C6H6NBr (P21/m): theory against experiment

Volume: calculated: r2SCAN+rVV10 10.84 Å³/atom; PET-OMat-S+D3(BJ) (machine-learned potential) 11.32 Å³/atom; HSE06+D3(BJ) 11.16 Å³/atom; PET-OMAD-S+D3(BJ) (machine-learned potential) 10.53 Å³/atom; r2SCAN+D3(BJ) 10.97 Å³/atom; rVV10 10.89 Å³/atom | experiment: 11.43 Å³/atom (120 K, diffraction)